DFT results

HSE06@PBE predicts that ordered Ge0.25Si0.75O2 in C2/m (+0.5% biaxial strain in the (100) plane) has a computed lowest direct band-gap energy E_dir of 5.434 eV. PET-OMAD-S (machine-learned potential) gives IrNbSi in Pnma an average volume per atom of 15 A^3/atom. Measurements on IrNbSi (Pnma) find a volume of 14.76 Å³/atom (diffraction). r2SCAN meta-GGA predicts that TiV2NbO8 in Cmmm (remark: doubtful: it includes the strain energy of another functional's geometry) has an E_form of -2.9 eV per atom. MACE-MPA-0 (machine-learned potential) gives ordered In0.25Ga0.5Al0.25P in P-4m2 an average volume per atom of 22 A^3/atom. MS2 gives MgLa2GeO6 in P4/mmm a computed band gap of 3.3 eV. r2SCAN meta-GGA predicts that CGe2Si in P3m1 (at 1.5 GPa) has a density of electronic states g(E) within roughly 0.2 eV on either side of the Fermi level of 0.381 states/eV per atom and a Fermi-surface average of vF of 6.893 10⁵ m/s. DFT (PBE) gives NbTiSiGe in Pm (on the lattice of ZrTiSiGe) a computed band gap of 0.0 eV. HSE06@PBE gives Mo2SeTe3 in P3m1 a computed band gap of 0.9 eV. HSE06@PBE predicts that SnSiO4 in Fmmm (on the lattice of GeSiO4) has a computed band gap of 4.4 eV. MACE-MPA-0 (machine-learned potential) gives AlB4N4P in R3m (+0.75% biaxial strain in the (0001) plane) an average volume per atom of 8 A^3/atom. PET-OMat-S+D3(BJ) (machine-learned potential) predicts that BiSbSe3 in Cm has a bulk modulus K of 37 GPa. DFT (PBE) gives rock salt ClNa an average volume per atom of 23 A^3/atom. In experiments on it, the volume is 21.99 Å³/atom (293 K, diffraction). CHGNet 0.3.0 (machine-learned potential) predicts that B2 AlFe (+2.4% biaxial strain in the (001) plane, other dimensions held) has a softest optical mode frequency at q = 0 (negative if unstable) of 237.6 cm⁻¹. DFT (PBEsol) gives S6SnSr2V in P-3m1 (at 6 GPa) an average volume per atom of 20 A^3/atom. DFT (PBE) predicts that Br4F2Na3Sc in I4/mmm has an E_form of -2.1 eV per atom. r2SCAN meta-GGA gives BInPSb in R3m (remark: without LO-TO splitting) a maximum zone-center phonon frequency (no LO-TO splitting) of 681 cm⁻¹. Stillinger-Weber (force field) predicts that CdZnSSe in Pmm2 (at 1.5 GPa) has an average volume per atom of 23 A^3/atom. DFT (PBE) predicts that Hf3ZrS8 in Immm has an average volume per atom of 23 A^3/atom. DFT (PBE) gives MoN2Nb in P3m1 (at 4 GPa) a density of electronic states g(E) within roughly 0.2 eV on either side of the Fermi level of 0.616 states/eV per atom. DFT (PBE) predicts that Ga2Al3BAs6 in P3m1 has an average volume per atom of 22 A^3/atom. WC predicts that Bi7AsTe4 in P3m1 (remark: doubtful: it includes the strain energy of another functional's geometry) has an E_form of -0.1 eV per atom. DFT (PBE) gives NaAsF6 in R-3 (remark: doubtful) an a-axis lattice constant of 5.418 Å. Experiment gives it a = 5.336, c = 13.979 Å (powder XRD). DFT (PBE) gives Ni4GeSi3 in P21/m an average volume per atom of 13 A^3/atom. DFT (PBEsol) predicts that wurtzite AlN (+2.4% biaxial strain in the (0001) plane) has a static dielectric constant of 9. In experiments on unstrained AlN (P63mc), the static permittivity is 9 (approximate).